Computed values

Pt4 S3 Se5 (Cm, monoclinic), sheet, 2 layers thick
functional: HSE06+D3
computed Eg^dir: 1.570 eV

I5 Na4 Rb1(110) surface (C2/m, monoclinic), film thickness 8.8 Å
functional: HSE
computed Eg^dir: 4.419 eV

H4 K1 Mg1 Rb1(100) surface (I4mm, tetragonal), film thickness 6.1 Å
functional: sX-LDA
computed Eg^dir: 2.781 eV

Cd1 Se2 Zn1(100) surface (Pmn2₁, orthorhombic), film thickness 8.2 Å
functional: r²SCAN
computed Eg^dir: 2.230 eV
experiment: bulk Cd1 Se2 Zn1 (alloy, F-43m): band gap 2.1 eV (experimental value quoted from Adachi's 2009 compilation)

Se3 Sn1(100) surface (P2₁/m, monoclinic), film thickness 16.8 Å
functional: rev-vdW-DF2
remark: doubtful: the gap is so narrow that the bands may be crossed or inverted
computed Eg^dir: 0.236 eV

NaLaTiO4 (P4/nmm), (100) surface, 9.4 Å film
functional: HSE
computed Eg^dir: 4.303 eV

PbS (P63/mmc)
functional: HSEsol
computed Eg^dir: 0.228 eV
experiment: PbS (rocksalt, Fm-3m): smallest direct gap 0.41 eV (300 K)

cubic zinc telluride(110) surface, film thickness 17.1 Å
functional: HSE06@PBE
computed Eg^dir: 2.361 eV
experiment: bulk ZnTe (F-43m): band gap 2.26 eV (bulk)

Ag1 Al2 Cu1 S4 (I4̄2m, tetragonal)
functional: r²SCAN
computed Eg^dir: 1.822 eV

Sb2Te3 (P-3m1), sheet, 3 layers
functional: HSE06+D3
computed Eg^dir: 0.747 eV

At1 O6 Rh1 Sr1(112̄0) surface (P312, trigonal), film thickness 5.4 Å
functional: HSE
computed Eg^dir: 2.460 eV

Hf2 S7 Se3 Zr3 (Cm, monoclinic), sheet, layer count 1
functional: GW (G0W0 from r2SCAN)
computed Eg^dir: 2.297 eV

Hf1 S3 Se3 Sn2 (R3, rhombohedral), sheet, 3 layers thick
functional: HSEsol
computed Eg^dir: 1.335 eV

Cd1 Mg1 Te3 Zn1(010) surface (Cm, monoclinic), film thickness 4.5 Å
functional: HSE
computed Eg^dir: 3.190 eV

magnesium orthogermanate (Pbam, orthorhombic)
functional: HSE
computed Eg^dir: 5.409 eV
experiment: Mg2GeO4 (spinel, Fd-3m): optical gap 5.1 eV (film, spectroscopic ellipsometry)

Ga1 In1 P1 Sb1(112̄0) surface (P3m1, trigonal), film thickness 4.2 Å
functional: DFT-LDA
computed Eg^dir: 1.393 eV